Task: estimate the r2SCAN result for monoclinic AcTiO2N [P2_1].
Answer: electrons per atom (filled shells, Ac 6d) 1.1, band centre from the valence band top (filled shells, Ac 6d) -3.41 eV, electrons per atom (filled shells, Ac 5f) 0.4, band centre from the valence band top (filled shells, Ac 5f) -2.83 eV, electrons per atom (filled shells, Ti 3d) 2.0 and band centre from the valence band top (filled shells, Ti 3d) -3.45 eV

Q: What does r²SCAN+rVV10 give for KAsSeS [Cc]?
A: The energy above hull is 7 meV/atom, the cohesive energy is 3.18 eV/atom and the density is 3.21 g/cm³.

Task: estimate the r2SCAN result for Ag2CuAlS4 [I-4].
Answer: energy of formation -0.5 eV per atom

Q: What does r2SCAN give for orthorhombic RbK2NaH4 [Cmcm]?
A: The energy above hull is 33 meV/atom, the cohesive energy is 1.86 eV/atom and the density is 1.75 g/cm³.

Q: What does r²SCAN+rVV10 give for monoclinic Co2MnSe6 [C2/m]?
A: The states at the Fermi level is 0.38 per eV per atom.

Task: estimate the r²SCAN+rVV10 result for triclinic C12H14FeN4O6 [P-1].
Answer: nearest neighbours (O–H) 0.98 Å, nearest neighbours (C–H) 1.08 Å, nearest neighbours (C–O) 1.24 Å, nearest neighbours (C–N) 1.33 Å and nearest neighbours (Fe–O) 2.07 Å

Task: estimate the HSE06 result for tetragonal SrZnO2 [I-42d].
Answer: theoretical least direct gap 3.57 eV and theoretical band gap with spin-orbit coupling 3.57 eV
In experiments on SrZnO2 (Pnma), the band gap is 3.95 eV (nanostructure, optical absorption edge).

Q: What does r2SCAN give for BaAl2Ge2 [I4/mmm]?
A: The unscreened plasma energy of free electrons is 6.30 eV, the least unscreened plasma energy over polarisations is 1.86 eV, the lowest plasmon is 12.60 eV, the sunlight absorbed by an opaque piece is 38 %, the daylight through a 10 nm film is 23 % and the width of hyperbolic range is 0.90 eV.

Task: estimate the r2SCAN result for tetragonal Y2IrO6 [P4_2/mnm].
Answer: electron mass (in the ab plane) 3.1 m_e and electron mass (along c) 2.1 m_e

Task: estimate the r²SCAN+U result for cubic Mg2FeO4 [Fd-3m].
Answer: states at the Fermi level 0.57 per eV per atom

Q: What does r2SCAN give for tetragonal Ti4CrBi2 [I4/mcm]?
A: The mean Bader basin volume (Ti) is 12.7 Å³, the mean Bader basin volume (Cr) is 19.1 Å³ and the mean Bader basin volume (Bi) is 35.7 Å³.

Q: What does r2SCAN give for monoclinic BaSc4Si5O17 [P2_1/m]?
A: The energy above hull is 0.0 meV/atom, the cohesive energy is 6.74 eV/atom and the density is 3.72 g/cm³.

Q: What does r2SCAN give for tetragonal K2CaMgF6 [P4/mmm]?
A: The volume is 15 Å³ per atom.

Task: estimate the r²SCAN+U result for rhombohedral Ra3Mn2O8 [R-3m].
Answer: Curie Weiss temperature -9.9 K

Task: estimate the r2SCAN result for Pd8As [I4/mmm].
Answer: interband ε2 (3 eV) 10 and interband ε2 (5 eV) 5.3

Task: estimate the r²SCAN+rVV10 result for MnN2F2 [C2/m].
Answer: electron mass (along b) 1.4 m_e, electron mass (along a) 3.2 m_e and electron mass (normal to the ab plane) 26 m_e